Simulation summary

At the r2SCAN level, V2CrMnSi (space group Cm, no. 8) shows an atomic volume of 12.8 Å³/atom.
When ZnSe (F-43m) is measured, the band gap is 2.69 eV. At the HSE06 level, zinc-blende ZnSe (space group F-43m) shows a calculated band gap of 2.48 eV.
At the r2SCAN level, CaIn4Se7 (space group C2, no. 5) shows a calculated band gap of 1.43 eV.
According to r2SCAN, ZrNbN (space group P4/nmm, no. 129) has a mass density of 7.58 g/cc, a formation energy ΔEcp relative to the most competing phases of 42 meV atom⁻¹, a crystal binding energy relative to isolated atoms of 6.90 eV per atom and a DOS at EF of 0.46 per eV per atom.
According to r2SCAN, SiB4O8 (space group Pba2, no. 32) has a ΔEf of -2.60 eV per atom.
At the r2SCAN level, BeGeP2 (space group Pmma, no. 51) shows a net magnetic moment μ of 0.00 μ_B/atom.
At the r2SCAN level, BaGeSi (space group Pmn21) shows a bulk modulus B of 33 GPa.
According to r2SCAN, TaW (space group P4/nmm) has a G-modulus of 102 GPa and a Young's modulus E of 270 GPa.
According to HSE06, Ba2La2Nd2Mg3HfTa2O18 (space group P-3) (remark: 4f levels left out) has a calculated Eg^dir of 5.69 eV.
Experiment gives NiS (R3m) a linear thermal expansion coefficient of 14.5 10⁻⁶/K (295 K). At the r2SCAN level, NiS (space group P213) shows a direction-averaged CLTE at 300 K (full QHA with r2SCAN) of 10.0 ppm/°C, a fraction of the positive contribution to thermal expansion canceled by modes with negative Grüneisen parameters at 300 K (r2SCAN) of 2 % and a r2SCAN-estimated thermal pressure coefficient αK_T at high temperature of 2.48 MPa/K.
According to r2SCAN+rVV10, HfOS (space group Pnma) has a ΔEf of -2.71 eV per atom.
According to HSE06, K3AgAl4O8 (space group P212121, no. 19) has a calculated band gap of 4.37 eV.
At the HSE06 level, AgNbSe3 (space group Pnma, no. 62) shows a calculated band gap of 0.26 eV.
According to r2SCAN+U, ScVO3 (space group Pnma, no. 62) has a wavenumber of the lowest optical phonon at the Γ point of 111 1/cm.
At the r2SCAN level, Cs2GaAlSe4 (space group C2) shows a mass density of 4.04 g/cc, a formation energy ΔEcp relative to the most competing phases of 8 meV atom⁻¹ and a crystal binding energy relative to isolated atoms of 3.52 eV per atom.
According to r2SCAN, Be2AlVO6 (space group P-1, no. 2) has an atomic volume of 8.4 Å³/atom.
According to HSE06, ZnAlNOF6 (space group C2/m, no. 12) has a calculated band gap of 3.85 eV.
At the r2SCAN level, the (001) facet of LuZrHgIn5 (space group P4/mmm, no. 123) shows an E_surf of 0.79 J m⁻².
In the lab, BaTiO3 (Pm-3m) shows a refractive index of 2.4 (cubic perovskite, single crystal, paraelectric phase). In the lab, BaTiO3 (P4mm) shows a size of the birefringence of 0.097 (single crystal, at 450 nm). At the an independent-particle absorption spectrum (r2SCAN, shifted to HSE06's gap) level, cubic BaTiO3 (gap: HSE06, wavelength: 589, thickness: 500) shows a calculated absorption onset relative to the band gap of 0.08 eV, a refractive index at 589 nm of 2.41 and a Δn at 589 nm of 0.000.
At the r2SCAN level, MgCu (space group Pm-3m, no. 221) shows a spectral width of the hyperbolic region of 0.00 eV, a C* (CIE L*C*h) of 4, a L* colour parameter of 93, an a* of -4, a b* of 0.0 and a minimum plasma energy over polarizations of 8.67 eV.
At the r2SCAN+rVV10 with the gap of HSE06, with independent particles level, Li3AgPb2Te4 (space group P-3m1) shows an extinction coefficient k of the film at 365 nm of 2.37 and a 365 nm refractive index (RI) of the film of 4.01.
At the r2SCAN level, Cu2CmBS4 (space group P3121) shows a mass density of 6.19 g/cc, a formation energy ΔEcp relative to the most competing phases of 14 meV atom⁻¹ and a crystal binding energy relative to isolated atoms of 4.67 eV per atom.
At the r2SCAN level, CrMoO4 (space group Cmmm, no. 65) shows a net magnetic moment μ of 0.00 μ_B/atom.
At the phonons at Γ and the response to a field (r2SCAN+rVV10) level, InSbSi2Te6 (space group R3, no. 146) (temperature: 600, bands: hse06, carriers: electrons, doping: 19) shows a static dielectric constant εs (AMSET input) of 24.0 and an effective polar-mode energy Epo of 16 meV.